r2SCAN+D3(BJ) run on MgSnO₃ (space group P2₁/m), -3% equibiaxial strain in (001) finished: atomic volume = 13.0 Å³ per atom
rVV10 run on Mo₆B₃C (space group Amm2) finished: atomic volume = 11.6 Å³ per atom
hybrid DFT (HSE06) run on In₃BNP₃ (space group Cm) finished: atomic volume = 19.3 Å³ per atom
PET-OMat-S (machine-learned potential) run on Cu₅In (space group C2/m) finished: atomic volume = 13.5 Å³ per atom
hybrid DFT (HSE06) run on Zr₃Ta₂Al (space group Cmmm) finished: atomic volume = 20.3 Å³ per atom
hybrid DFT (HSE06) run on TaMoRu₃Co₃ (space group P4mm) finished: atomic volume = 12.7 Å³ per atom
rigid-ion Morse (force field) run on rutile SnO2 (space group P42/mnm), -1.5% uniaxial strain along [110] finished: atomic volume = 11.9 Å³ per atom [expt.: unstrained SnO2 (P42/mnm): volume = 11.92 Å³/atom (diffraction)]
r2SCAN+SOC run on SrPt₂Ag₃ (space group P6/mmm) finished: atomic volume = 20.1 Å³ per atom
WC run on Pt₂ZnGa₂ (space group P-3m1) finished: atomic volume = 16.2 Å³ per atom
TM run on ZrNi6Al (space group P4/mmm) finished: atomic volume = 11.8 Å³ per atom
hybrid DFT (HSE06) run on Be₂Zn₃CdSe₂Te₄ (space group C2), -2% axial strain in the [100] direction finished: atomic volume = 25.5 Å³ per atom
DFT (r2SCAN) run on Cd₃HgS₃Te (space group Pc) finished: atomic volume = 27.7 Å³ per atom
PET-MAD-S 1.6 (machine-learned potential) run on SrHgIn₂Ge (space group I4mm) finished: atomic volume = 26.2 Å³ per atom
DFT (r2SCAN) run on NaLi₂BiCl₆ (space group R3) finished: atomic volume = 23.6 Å³ per atom
TM run on Be3N2 (space group P63/mmc), +1.2% biaxial strain in the (0001) plane finished: atomic volume = 6.9 Å³ per atom [expt.: unstrained Be3N2 (Ia-3): volume = 6.75 Å³/atom (diffraction)]
SevenNet-0 (machine-learned potential) run on Na₂SiSeO₆ (space group R3) finished: atomic volume = 11.0 Å³ per atom
MACE-MPA-0 (machine-learned potential) run on MgIrRhAl (space group F-43m) finished: atomic volume = 14.3 Å³ per atom
DFT (r2SCAN) run on Cs₂AuBr (space group Cmcm) finished: atomic volume = 45.0 Å³ per atom
OFR2 run on Ti₂MoNi (space group P4/mmm) finished: atomic volume = 14.4 Å³ per atom
DFT (r2SCAN) run on NaMgAs (space group R-3m) finished: atomic volume = 23.1 Å³ per atom [expt.: NaMgAs (P4/nmm): volume = 23.18 Å³/atom (diffraction)]
hybrid DFT (HSE06) run on LiBa₄AuC₂O₁₀ (space group I-42m) finished: atomic volume = 14.6 Å³ per atom
DFT (PBEsol) run on ScInN₂ (space group P4/nmm) finished: atomic volume = 11.9 Å³ per atom
PET-OMat-S (machine-learned potential) run on Mg3BN3 (space group P4/mmm), +1% biaxial strain in the (001) plane finished: atomic volume = 11.1 Å³ per atom [expt.: unstrained Mg3BN3 (P63/mmc): volume = 12.46 Å³/atom (diffraction)]
DFT (r2SCAN) run on ZrIrNiSi₂ (space group I-4m2) finished: atomic volume = 14.5 Å³ per atom